Calculated properties

Within PBEsol, from the optical spectrum, Ca2HgN (P-3m1) (wavelength: 1550, thickness: 10) is found to have a plasma energy of the free electrons of 4.47 eV.

platinum(II) iodide (Pnnm) (temperature: 300, doping: 18) was studied in a constant relaxation time in r²SCAN, where its Seebeck coefficient with 10¹⁸ electrons per cm³ at 300 K from the bands alone equals -735 μV/K and its Seebeck coefficient with 10¹⁸ holes per cm³ at 300 K from the bands alone equals 679 μV/K.

Within GGA-PBEsol, calcium silicon nitride (I4̄2d) is found to have a volume of 12 Å³ per atom. Experimentally, CaSiN2 (Pbca) has a volume of 12.11 Å³/atom (150 K, diffraction).

YB3O6 (Ibam) was studied in r²SCAN+rVV10 (remark: without LO-TO splitting), where its top optical phonon equals 1430 cm⁻¹.

Within HSE, zinc phosphorus triselenide (P1̄) is found to have a calculated band gap of 2.4 eV.

Within r²SCAN, Al2VO4(PO4) (C2) is found to have a volume of 16 Å³ per atom.

Rh₂BeH₂ (I4/mmm) was studied in PBEsol, harmonic, where its mean force constant of H by PBEsol equals 57 N/m.

Within r²SCAN with independent particles and r²SCAN's gap, at long wavelengths, KGeSiH (P3m1) is found to have a long-wave birefringence by independent particles of 0.592 and a long-wave refractive index by independent particles of 2.88.

NaTa(BO₃)₂ (R3̄) was studied in HSE (remark: without LO-TO splitting), where its top optical phonon equals 1257 cm⁻¹.

Rb₂AgPdCl₅ (I4mm) was studied in HSE, where its volume equals 31 Å³ per atom.

Ta₂SeS₃ (P3̄m1) was studied in r²SCAN, from the optical spectrum, where its plasma energy of the free electrons equals 3.63 eV.

CaPt₃P (P4/nmm) was studied in GGA-PBEsol, where its energy of formation equals -0.9 eV per atom.